DFT results

ordered Cd0.5Hg0.5SnSe2 in P2/m, #10 by PET-OMat-S (machine-learned potential) (remark: without LO-TO splitting) → highest optical phonon frequency at Γ 134 cm^-1
Sc2TeN in P4/mmm, #123 by PET-OMAD-S (machine-learned potential) (remark: without LO-TO splitting) → highest optical phonon frequency at Γ 406 cm^-1
ordered Mg0.25Zn0.75Se in P-43m, #215 by PBEsol (remark: without LO-TO splitting) → highest optical phonon frequency at Γ 298 cm^-1
MnAu5Ag2 in I4/mmm by SevenNet-0 (machine-learned potential) (remark: without LO-TO splitting) → highest optical phonon frequency at Γ 135 cm^-1
rock-salt KBr in Fm-3m, +3% uniaxial strain along [111], other dimensions held by PBEsol (remark: without LO-TO splitting) → highest optical phonon frequency at Γ 105 cm^-1 [experimental value: KBr (Fm-3m): highest zone-centre phonon 115 cm⁻¹ (film, far-infrared transmission)]
La4Ga2O in I4/mmm, #139 by MACE-MPA-0 (machine-learned potential) (remark: without LO-TO splitting) → highest optical phonon frequency at Γ 287 cm^-1
La4CoPdSn8 in Cm by PET-OMat-S (machine-learned potential) (remark: without LO-TO splitting) → highest optical phonon frequency at Γ 237 cm^-1
SnH3BCl5NSi in P21/m by MACE-MPA-0+D3(BJ) (machine-learned potential) (remark: without LO-TO splitting) → highest optical phonon frequency at Γ 2032 cm^-1
ordered Mg0.4Cd0.6S0.6Te0.4 in R3m, #160 by PET-OMAD-S (machine-learned potential) (remark: without LO-TO splitting) → highest optical phonon frequency at Γ 357 cm^-1
alpha-Mg2V2O7 in P21/c, -3% uniaxial strain along [010] by HSE06 (remark: without LO-TO splitting) → highest optical phonon frequency at Γ 1045 cm^-1
Sc4As3S in Cmmm, #65 by PBEsol (remark: without LO-TO splitting) → highest optical phonon frequency at Γ 287 cm^-1
SrCaZr3O8 in Cm by PBEsol (remark: without LO-TO splitting) → highest optical phonon frequency at Γ 635 cm^-1
C6H4S4 in P21/c, #14, pressure: 4.5 GPa by rVV10 (remark: without LO-TO splitting) → highest optical phonon frequency at Γ 3172 cm^-1
HfGeS4 in I41/a, #88 by SevenNet-l3i5 (machine-learned potential) (remark: without LO-TO splitting) → highest optical phonon frequency at Γ 361 cm^-1
SnMg2F6 in P-62m, #189, -0.5% axial strain in the [0001] direction by PBEsol (remark: without LO-TO splitting) → highest optical phonon frequency at Γ 456 cm^-1
Hf4SnS3Se7 in P3m1, #156 by PET-MAD-S 1.6+D3(BJ) (machine-learned potential) (remark: without LO-TO splitting) → highest optical phonon frequency at Γ 337 cm^-1